Computed values

Calculations on Nb6InSn (space group Pm-3) with DFT-r2SCAN yield a cell volume per atom of 19 Å³/atom.

With r2SCAN+rVV10, we obtain for C6H13CdNO9 (space group P2_1, #4) a cell volume per atom of 9 Å³/atom. Experimentally, it has a volume of 9.04 Å³/atom (298 K, diffraction).

With DFT-r2SCAN, we obtain for NaAcTe2O6 (space group C2/c, #15) a cell volume per atom of 18 Å³/atom.

Calculations on Li2CrP2O8 (space group Cc, #9) with r2SCAN+U yield a cell volume per atom of 12 Å³/atom.

With r2SCAN+rVV10, we obtain for AgTlTe (space group Pnma, #62) a cell volume per atom of 28 Å³/atom. Measurements on it find a volume of 27.63 Å³/atom (diffraction).

With DFT-r2SCAN, we obtain for RhRuBaAs2 (space group I-4m2, #119) a cell volume per atom of 22 Å³/atom.

Calculations on Pd3BaSb (space group Imma, #74) with DFT-r2SCAN yield a cell volume per atom of 24 Å³/atom.

With r2SCAN+rVV10, we obtain for PmCeCs2S4 (space group P2/m, #10) a cell volume per atom of 31 Å³/atom.

With DFT-r2SCAN, we obtain for TaNa2RbO4 (space group I-42m, #121) a cell volume per atom of 17 Å³/atom.

Calculations on Lu2EuSe4 (space group Pnma, #62) with r2SCAN+rVV10 yield a cell volume per atom of 26 Å³/atom.

With r2SCAN+U+rVV10, we obtain for Mn3Ge5Br16 (space group Cm) a cell volume per atom of 29 Å³/atom.

Calculations on AgMn2Hf3 (space group P4/mmm, #123) with DFT-r2SCAN yield a cell volume per atom of 17 Å³/atom.

With DFT-r2SCAN, we obtain for Pd5Ag2Bi (space group I4/mmm) a cell volume per atom of 17 Å³/atom.

With DFT-r2SCAN, we obtain for chromium(III) sulfide (space group P-3, #147) a cell volume per atom of 17 Å³/atom.

Calculations on anti-K2NiF4-type Ca4Sb2O with r2SCAN+rVV10 yield a cell volume per atom of 25 Å³/atom. Experiment gives it a volume of 25.53 Å³/atom (diffraction).

Calculations on Y8GeSi3Se4 (space group R-3m, #166) with DFT-r2SCAN yield a cell volume per atom of 25 Å³/atom.